Computed values

hybrid DFT (HSE06) predicts that TaTi6 (I4/mmm) has a volume of 17.5 Å³ per atom.
PET-MAD-S 1.6 (machine-learned potential) gives Ga4SbBi3 (R3m, no. 160) a volume of 31.3 Å³ per atom.
HISS gives PdSi (Pm-3m, no. 221) a volume of 13.8 Å³ per atom. Measurements on PdSi (Pnma) find a volume of 14.65 Å³/atom (diffraction).
hybrid DFT (HSE06) predicts that Cu3CS4 (I-42m, no. 121) (uniaxial strain ∥ [001]: -0.5%) has a volume of 15.6 Å³ per atom.
DFT (r2SCAN) predicts that Zn2Al2SiGeO8F2 (C2, no. 5) has a volume of 10.2 Å³ per atom.
DFT (LDA) predicts that face-centered cubic Ar has a volume of 30.0 Å³ per atom.
DFT-PBEsol gives Ga5In3N5As3 (Pm, no. 6) a volume of 17.0 Å³ per atom.
rVV10 gives C18H12N2Se2 (P-1) a volume of 10.5 Å³ per atom.